Calculated properties

InGa$_3$Al$_4$N$_8$ (indium gallium aluminum nitride) (P3m1, no. 156), under 6 GPa pressure by HSE06 hybrid DFT => dilatation ΔV/V -2.648 %
CsCdInCl$_6$ (cesium cadmium indium chloride) (P312, no. 149) by r2SCAN meta-GGA => lowest optical-branch frequency at the BZ center (negative for an imaginary mode) 46.21 cm-1
Cd$_2$O$_8$STe (P$\bar{4}$m2, no. 115), under 1 GPa pressure by DFT (PBEsol) (remark: doubtful: the cell may not be fully relaxed) => electron band mass 0.47 m0
HfVF6 (Fm-3m) by r2SCAN meta-GGA => ν$_{VRH}$ 0.318
Hg$_5$S$_4$Te$_2$Zn (P3m1, no. 156) by GAM => lowest optical-branch frequency at the BZ center (negative for an imaginary mode) 15.25 cm-1
W2CrSe4Te2 (P3m1), at 6 GPa by evGW0@r2SCAN => theoretical direct band gap 0.894 eV
CrNi$_7$ intermetallic (Fm$\bar{3}$m, no. 225) by r2SCAN meta-GGA (remark: doubtful: it includes the strain energy of another functional's geometry) => enthalpy of formation 0.04 eV/atom
CaCo3V4O12 (Im-3) by HSE06 hybrid DFT (remark: doubtful: the run may have ended in a false, metastable or unconverged electronic or spin state) => maximum site-projected spin moment 1.105 μ_B
C$_4$H$_5$NO$_3$ (P2$_1$2$_1$2$_1$, no. 19), under 3 GPa pressure by HSE06+D3 => longest H–neighbour distance in the first coordination sphere 1.090 Å, dilatation ΔV/V -13.58 %
C$_6$H$_{11}$NSe$_5$ (P1, no. 1), under 2 GPa pressure by CHGNet 0.3.0+D3(BJ) (machine-learned potential) => cell volume per atom 10.7 Å³ per atom
lime (CaO) by DFT (PBEsol) => cell volume per atom 13.6 Å³ per atom [expt.: volume 13.92 Å³/atom (300 K, diffraction)]
Rh3Ir5 (I-4m2) by WC => DOS within ~0.2 eV of E$_F$ 1.034 states/eV per atom